First-principles data

[DFT (PBE)] InAlAsSb [Pmm2], -1.5% biaxial strain in the (100) plane: computed bandgap = 0.21 eV
[DFT (LDA)] cubic K3Bi [Fm-3m]: computed bandgap = 0.24 eV
[rev-vdW-DF2] MoN2W [Pmm2]: computed bandgap = 0.00 eV
[r2SCAN+rVV10] 2H-vanadium(IV) selenide, on the lattice of TaSe2: computed bandgap = 0.00 eV
[hybrid DFT (HSE06)] zinc blende aluminum monophosphide, -0.5% biaxial strain in the (110) plane: computed bandgap = 2.31 eV [measured: unstrained AlP (F-43m): band gap = 2.45 eV (300 K, indirect absorption edge)]
[RPBE] stannic sulfide (SnS2) [I4/m]: computed bandgap = 0.21 eV [measured: SnS2 (2H, P-3m1): band gap = 2.2 eV (indirect)]
[revPBE+D3(BJ)] hexagonal close-packed lanthanum metal, +1.6% biaxial strain in the (0001) plane, other dimensions held: computed bandgap = 0.00 eV [measured: unstrained La (phase not stated): band gap = 0 eV (a metal, no gap)]
[DFT (PBE)] low-temperature lithium orthoarsenate, +0.5% biaxial strain in the (001) plane: computed bandgap = 4.15 eV